Computed values

Task: estimate the PBE result for HfOS (space group P213, #198).
Answer: mass per unit volume 8.146 g/cm³, mean distance to the closest neighbouring atom 2.244 Å, unit-cell parameter a 5.695 Å and ⟨d⟩ from the Hf site to its 3 NNs 2.080 Å
In the lab, HfOS (P213) shows a = 5.682 Å (single crystal, X-ray diffraction).

Q: What does PBE give for LaCeH6 (space group R-3m, #166) ((11-20) in-plane biaxial strain of +3%)?
A: The magnetization M is 0.13 μB per atom.